DFT (r2SCAN) predicts that YScSi2O7 (No. 5) has a calculated direct band gap of 5.604 eV.

DFT (PBEsol) predicts that MgCd4Se3Te2 (No. 160) (remark: doubtful: the gap is so narrow that the bands may be inverted) has a conduction-band effective mass of 0.06 m_e.

AM05 predicts that LaLuTaNbO8 (No. 3) (biaxially strained by -1% in the (010) plane) has a calculated band gap of 3.4 eV.

PBE+D3(BJ) predicts that Ag2GaAlO4 (No. 12) (at a pressure of 20 GPa) has a calculated band gap of 0.8 eV.

PET-OMat-S (machine-learned potential) gives ZrW2TiSi4 (No. 25) an average volume per atom of 16 A^3/atom.

MS2 gives Ba2Sb2O5 (No. 14) (remark: doubtful) a directionally averaged hole effective mass (harmonic mean) of 1.239 m_e.

DFT (r2SCAN) gives Pb2ZrNbO6 (No. 25) (remark: doubtful: it includes the strain energy of another functional's geometry) a heat of formation of -2.5 eV atom⁻¹.

DFT (PBE) predicts that Pd3Zn3SnGe (No. 6) ((001) plane strained biaxially by +3.6%, remaining dimensions unchanged) has a near-Fermi-level density of states (DOS, window half-width ≈ 0.2 eV) of 0.306 states/eV per atom.

DFT (r2SCAN) gives ZrTa2NbN4 (No. 65) (at a pressure of 4.5 GPa) a near-Fermi-level density of states (DOS, window half-width ≈ 0.2 eV) of 0.365 states/eV per atom.

DFT (PBEsol) gives Co2Ni2Cu (R-3m) (+3% biaxial strain in the (0001) plane) an average volume per atom of 11 A^3/atom.

DFT (PBEsol) predicts that Ta2Mo3Co3 (Amm2) has a near-Fermi-level density of states (DOS, window half-width ≈ 0.2 eV) of 1.276 states/eV per atom.

PBEsol+D3(BJ) predicts that Ga2AlPAs2 (No. 119) (biaxially strained by -1.2% in the (100) plane) has a directionally averaged hole effective mass (harmonic mean) of 0.203 m_e, a strain energy of 3.182 meV/atom and a mean in-plane stress (negative in compression) of -1.986 GPa.

DFT (PBEsol) gives a sheet of TaMoS4 a near-Fermi-level density of states (DOS, window half-width ≈ 0.2 eV) of 0.442 states/eV per atom.

AM05 predicts that B4PN3 (No. 215) has a heat of formation of -0.8 eV atom⁻¹.

PBE+U predicts that Ba2FeF6 (No. 64) has a magnetization M of 0.0 μ_B/atom.

DFT (PBEsol) gives NaLaMoO5 (P4/nmm) a conduction-band effective mass of 6.45 m_e.

DFT (PBE) gives RbAu3Se2 (No. 164) (remark: without LO-TO splitting) a highest-frequency Γ mode without LO–TO splitting of 234 cm-1.

PET-OMAD-S (machine-learned potential) gives InAlO3 (No. 161) an average volume per atom of 10 A^3/atom.

EAM (force field) gives Ti2W2CoCu3 (I4mm) (remark: doubtful: it relaxed to a cell whose proportions differ from the given one's by over 8%) a B0 of 161 GPa.

DFT (r2SCAN) gives Hf2ZrGeO8 (P2) (on the lattice of Hf2TiGeO8) a conduction-band effective mass of 1.35 m_e.

DFT (r2SCAN) gives ordered In0.5Al1.5O3 (No. 146) an average volume per atom of 9 A^3/atom.

DFT (r2SCAN) predicts that ordered Ge0.75Si0.25O2 (No. 3) has an a-axis lattice constant of 4.256 Å, a lattice parameter b of 5.260 Å, a c of 4.706 Å, a mass per unit volume of 5.896 g cm⁻³, a mean NN distance of 1.821 Å and a lattice angle β of the conventional cell of 90.62 degrees.

DFT (PBEsol) predicts that YTlS2 (No. 194) has an average volume per atom of 25 A^3/atom.

As measured, unstrained ZnGeP2 (I-42d) has a highest zone-centre phonon of 399 cm⁻¹ (optical phonon spectroscopy). DFT (PBEsol) predicts that chalcopyrite zinc germanium phosphide (+1.5% uniaxial deformation along [001], cell otherwise fixed) (remark: without LO-TO splitting) has a highest-frequency Γ mode without LO–TO splitting of 377 cm-1.